Calculated properties

* MnCoB8 [P2/m]: SevenNet-l3i5 (machine-learned potential) cell volume per atom 7 A^3/atom
* Mn3Co2Ni7 [P2/m, No. 10], +1.6% biaxial strain parallel to (001), zero out-of-plane strain: PBEsol magnetization M 1.2 Bohr magnetons per atom
* Ti3NbO8 [P-4m2, No. 115]: PBEsol density of states N(E) averaged over approximately EF ± 0.4 eV 0.394 states/eV per atom, spin polarisation near the Fermi level 45.66 %, largest single-site spin moment (m_max) 0.245 Bohr magnetons
* AgCoO2 (silver cobaltite) [P4/mmm, No. 123], pressurized to 16 GPa: LDA (remark: not the ground state) magnetization M 0.8 Bohr magnetons per atom
* In6Se7 [P21/m, No. 11], pressurized to 3 GPa: HSE06 calculated bandgap 0.2 eV [measured: In6Se7 (P21/m) at ambient pressure: band gap 0.73 eV (300 K, microtransmittance)]
* InNbS4 [R-3m], at 10 GPa: LDA (remark: doubtful) density of states N(E) averaged over approximately EF ± 0.2 eV 0.496 states/eV per atom
* TlCo6InO8 [I4/m, No. 87]: PBE+U unit cell dimension a 6.666 Å, unit-cell edge length c 9.395 Å
* Ti3ZrSi4 [Pmmm]: PET-OMAD-S (machine-learned potential) lowest zone-center optical phonon frequency (negative if imaginary) -42.70 cm⁻¹
* CeCuSn [P63mc, No. 186]: PBEsol spin polarisation near the Fermi level 82.72 %, largest single-site spin moment (m_max) 0.742 Bohr magnetons
* OsAl2 [I4/mmm, No. 139], biaxially strained by +1.6% in the (001) plane: PBE cell volume per atom 14 A^3/atom
* T2-V5B2Si, biaxially strained by +1% in the (001) plane: WC calculated bandgap 0.0 eV
* MnFePt2 [Pmmm, No. 47], uniaxial strain ∥ [010]: +1.6%: PBE density of states N(E) averaged over approximately EF ± 0.4 eV 0.645 states/eV per atom, largest single-site spin moment (m_max) 3.578 Bohr magnetons, ΔE vs. the undeformed cell 1.842 meV per atom, stress along the uniaxial loading direction (positive for tension) 2.714 GPa
* Cd3SiO5 (cadmium oxyorthosilicate) [P4/nmm, No. 129], biaxially strained by +0.5% in the (001) plane: MACE-MPA-0+D3(BJ) (machine-learned potential) cell volume per atom 13 A^3/atom
* Sr2NiTaO6 [Fm-3m, No. 225]: PBE+U largest single-site spin moment (m_max) 1.560 Bohr magnetons
* ZrWS4 [P-6m2, No. 187]: r2SCAN+rVV10 (remark: doubtful) density of states N(E) averaged over approximately EF ± 0.2 eV 0.167 states/eV per atom
* PTaO4 [Cmmm, No. 65], +3% [010] uniaxial strain, lateral dimensions fixed: PET-OMAD-S (machine-learned potential) ΔE vs. the undeformed cell 17.75 meV per atom, stress along the uniaxial loading direction (positive for tension) 19.03 GPa
* YScO3 (yttrium orthoscandate) [P3m1, No. 156]: GW (G0W0 from LDA) calculated minimum direct band gap 6.039 eV
* Ge3Sn3N8 [P-6], at 10 GPa: PBE cell volume per atom 13 A^3/atom
* Re2Mo2SeTe7 [Pm, No. 6]: rVV10 density of states N(E) averaged over approximately EF ± 0.4 eV 0.480 states/eV per atom
* fluorite-type tin(IV) oxide: CHGNet 0.3.0 (machine-learned potential) cell volume per atom 11 A^3/atom [measured: SnO2 (P42/mnm): volume 11.97 Å³/atom (diffraction)]
* W2Mo [Fmmm, No. 69]: MS2 density of states N(E) averaged over approximately EF ± 0.2 eV 0.494 states/eV per atom, ⟨vF⟩ 7.323 10⁵ m/s
* BaFe2P2I2 [Immm, No. 71], without spin polarization: PBEsol (remark: doubtful) total energy with respect to the ferromagnetically initialised solution 66.82 meV per Fe atom
* GeSi3C [R3m], +1.2% biaxial strain in the (0001) plane: PBE cell volume per atom 17 A^3/atom
* In2GaAlS6 [R3, No. 146], R3 atomic arrangement with 75% mixed pairs: PET-OMat-S (machine-learned potential) cell volume per atom 20 A^3/atom